DFT results

| crystal | space group | system | method | result | measured |
|---|---|---|---|---|---|
| B2 PdBe | - | spin-orbit: if heavy | r²SCAN with the coupling to phonons | Sommerfeld coefficient γ in r2SCAN, with any correction for spin-orbit coupling 3.80 mJ/(mol K²) | - |
| CdIn | R-3m | - | DFT-LDA | density 8.40 g/cm³; energy above competing phases 35 meV/atom; states at Fermi level 0.34 per eV per atom | - |
| rhombohedral Y$_{6}$Sc$_{7}$Te$_{8}$Se$_{6}$ (10-11) surface | R-3 | - | r²SCAN | surface energy 0.59 J/m2 | - |
| Hf2TiS3Br3 | Pmmn | - | a learned potential, on a structure that the potential relaxed and DFT didn't | volume by a learned potential, on a structure that it relaxed and DFT didn't 22.81 Å³ per atom; formation energy by a learned potential, on a structure that it relaxed and DFT didn't -1.619 eV per atom; energy above rivals by a learned potential, on a structure that it relaxed and DFT didn't 51 meV per atom | - |
| trigonal Au$_{7}$InGa$_{3}$Rh$_{3}$O$_{14}$ | P-3 | - | r²SCAN | lattice thermal conductivity along a at 300 K by the Boltzmann equation in r2SCAN 11.02 W/(m K); lattice thermal conductivity along b at 300 K by the Boltzmann equation in r2SCAN 11.02 W/(m K); lattice thermal conductivity along c at 300 K by the Boltzmann equation in r2SCAN 17.42 W/(m K); free path beyond which half of the heat is carried at 300 K by the Boltzmann equation in r2SCAN 108.4 nm; mean lattice thermal conductivity with one isotope of each element at 300 K by the Boltzmann equation in r2SCAN 13.18 W/(m K); share of the heat-carrying phonons' scattering that is by four-phonon collisions at 300 K by the Boltzmann equation in r2SCAN 15.9 % | - |
| CsZnGaTe3 | C2/c | temperature: 300 | r²SCAN | lattice thermal conductivity in its best direction at 300 K by the Boltzmann equation in r2SCAN 0.75 W/(m K); mean lattice thermal conductivity with one isotope of each element at 300 K by the Boltzmann equation in r2SCAN 0.59 W/(m K); share of the heat-carrying phonons' scattering that is by four-phonon collisions at 300 K by the Boltzmann equation in r2SCAN 16.8 %; free path beyond which half of the heat is carried at 300 K by the Boltzmann equation in r2SCAN 15.4 nm; lattice thermal conductivity along a at 300 K by the Boltzmann equation in r2SCAN 0.73 W/(m K); lattice thermal conductivity along b at 300 K by the Boltzmann equation in r2SCAN 0.75 W/(m K) | - |
| vacancy-ordered double perovskite Cs$_{2}$TeBr$_{6}$ | Fm-3m | - | r²SCAN+rVV10 | bulk modulus 15 GPa | bulk modulus 14 GPa (powder, synchrotron X-ray diffraction to 10.3 GPa in neon) |
| orthorhombic IrBe$_{2}$ | Cmcm | - | r²SCAN+rVV10 | plasma frequency along a 4.60 eV; plasma frequency along b 4.57 eV; plasma frequency along c 7.77 eV; highest plasma frequency of any direction 7.77 eV | - |